| compound | space group | functional | net magnetization [Bohr magnetons per atom] | experiment |
|---|---|---|---|---|
| Ca6RhPd | #12 | r²SCAN+rVV10 | 0.02 | - |
| Sr6In2N | #225 | r2SCAN | 0.27 | - |
| PaI4 | C2/c | r²SCAN+rVV10 | 0.00 | - |
| NaTlWF6 | #163 | r²SCAN+U | 0.22 | - |
| Cs2RbMnF6 | #87 | r²SCAN+U | 0.40 | - |
| ordered spinel Li2MgMn3O8 | - | r²SCAN+U | 0.64 | net moment 0.643 μB/atom (roughly, at 1.8 K, by magnetisation measurements, on a polycrystal) |
| rock-salt AmN | - | r2SCAN | 3.00 | - |
| Ti4TaPd3 | #47 | r2SCAN | 0.00 | - |
| VPt9Zn2 | #123 | r2SCAN | 0.00 | - |
| V5Ru6Pd | Immm | r2SCAN | 0.13 | - |
| K3NpPu2O9 | P-3m1 | r2SCAN | 0.00 | - |
| BaAgMnSe3 | P21/m | r2SCAN | 0.67 | - |
| NbFeIrPt | #119 | r2SCAN | 0.71 | - |
| CoPd5Cu2 | #139 | r2SCAN | 0.00 | - |
| Rb3LaNp2O9 | P-3m1 | r²SCAN+U | 0.00 | - |
| MgFeCo2C | #12 | r2SCAN | 0.00 | - |
| Hf2FeGa | #123 | r2SCAN | 0.00 | - |
| AgZnF5 | P21/c | r2SCAN | 0.00 | - |
| Cs2LiCeBr6 | Fm-3m | r²SCAN+U | 0.10 | - |
| V2Rh9Al | #123 | r2SCAN | 0.00 | - |
| Ca6Tc3O14 | P3 | r2SCAN | 0.04 | - |
| VOI | #59 | r²SCAN+U+rVV10 | 0.00 | - |
| Hf2Ti3Sn | #69 | r2SCAN | 0.00 | - |
| Na4EuSi2Po6 | #5 | r²SCAN+rVV10 | 0.54 | - |